{"formula": "VP2O7", "sg": "P21", "case": "+2.4% equibiaxial strain in (100), other strain components zero", "xc": "PBE", "mean NN distance [angstrom]": 1.574, "shortest P nearest-neighbour distance [angstrom]": 1.515, "longest P–neighbour distance in the first coordination sphere [angstrom]": 1.628}
{"formula": "bcc tantalum", "case": "-1% (001) biaxial strain", "xc": "PBEsol", "DOS within ~0.2 eV of EF [states/eV per atom]": 1.288, "average band velocity magnitude at EF [10⁵ m/s]": 6.184, "energy difference ΔE with respect to the unstrained lattice [meV/atom]": 3.541, "mean in-plane normal stress in the tension-positive convention [GPa]": -2.943}
{"formula": "RuPtCuAl3", "sg": "Pmmm", "xc": "PBE", "remark": "doubtful: it includes the strain energy of another functional's geometry", "ΔHf [eV/atom]": -0.3}
{"formula": "tantalum pentoxide", "sg": "Cmmm", "case": "initially P2/m", "xc": "PBEsol", "volume [Å³/atom]": 14, "experiment": "Ta2O5 (Pmmm): volume 12.73 Å³/atom (diffraction)"}
{"formula": "cadmium telluride", "xc": "CHGNet 0.3.0+D3(BJ) (machine-learned potential)", "volume [Å³/atom]": 35, "experiment": "volume 34.01 Å³/atom (diffraction)"}
{"formula": "Hf3Ag", "sg": "Pm-3m", "xc": "PBE", "remark": "doubtful", "average band velocity magnitude at EF [10⁵ m/s]": 2.271}
{"formula": "Co2CuAl3", "sg": "C2/m", "xc": "PET-OMat-S (machine-learned potential)", "softest optical mode frequency at q = 0 (negative if unstable) [cm⁻¹]": 116.5}
{"formula": "NbTaC2", "sg": "P4/mmm", "xc": "PBE", "DOS within ~0.2 eV of EF [states/eV per atom]": 0.342, "average band velocity magnitude at EF [10⁵ m/s]": 8.474}
{"formula": "CdMnTe2", "sg": "R3m", "xc": "LDA", "remark": "not the ground state", "total magnetic moment per atom [μB/atom]": 1.2}
{"formula": "Rb2Sn2O3", "sg": "R-3m", "case": "+0.5% (0001) biaxial strain", "xc": "SevenNet-0 (machine-learned potential)", "volume [Å³/atom]": 25, "experiment": "unstrained Rb2Sn2O3 (R-3m): volume 23.07 Å³/atom (diffraction)"}
{"formula": "Co2PF", "sg": "R-3m", "xc": "CHGNet 0.3.0 (machine-learned potential)", "remark": "doubtful: it relaxed to a cell whose proportions differ from the given one's by over 8%; without LO-TO splitting", "highest-frequency Γ mode without LO–TO splitting [cm⁻¹]": 297}
{"formula": "Cs2CdSe2O6", "sg": "R-3m", "xc": "HSE06@PBE", "calculated smallest direct gap [eV]": 5.520}
{"formula": "InGaAsSb", "sg": "R3m", "case": "at 6 GPa", "xc": "PBE", "softest optical mode frequency at q = 0 (negative if unstable) [cm⁻¹]": 33.82}
{"formula": "Er4EuRh6Sn18", "sg": "F-43m", "xc": "PBE+U", "cell length a [angstrom]": 14.01}
{"formula": "MoTiTe4", "sg": "P4/mmm", "case": "-1.5% biaxial strain in the (001) plane", "xc": "PBEsol", "total magnetic moment per atom [μB/atom]": 0.4}
{"formula": "cuprous aluminum tetrachloride", "sg": "P2/m", "xc": "PBE+D3(BJ)", "calculated smallest direct gap [eV]": 1.852, "experiment": "CuAlCl4 (P-42c): optical gap 4.39 eV (powder, diffuse reflectance)"}